Simulation summary

formula; symmetry; case; method; result; experimental value
Mg8SSe7; P3m1; ε_biax = -4.5% in the (0001) plane; hybrid DFT (HSE06); "lattice constant a 4.007 Å; lattice constant c 28.11 Å; density 3.311 g/cm³; mean distance to the nearest neighbour 2.503 Å; shortest distance from Mg to its first shell of neighbours 2.437 Å; longest distance from Mg to its first shell of neighbours 2.560 Å"; -
CaIn2SiO6; Cc; at 6 GPa; DFT (r2SCAN); "lattice constant a 10.64 Å; lattice constant b 8.899 Å; lattice constant c 5.504 Å; density 5.285 g/cm³; mean distance to the nearest neighbour 1.885 Å; shortest distance from O to its first shell of neighbours 1.610 Å"; -
C2H7N3O2; P-1; at 3 gigapascals; rVV10; volume 7.1 Å³ per atom; C2H7N3O2 (P-1) at ambient pressure: volume = 7.98 Å³/atom (293 K, diffraction)
SnZn2Co3; P-3m1; -; DFT (r2SCAN); density of states within about 0.2 eV of the Fermi level 0.403 states/eV per atom; -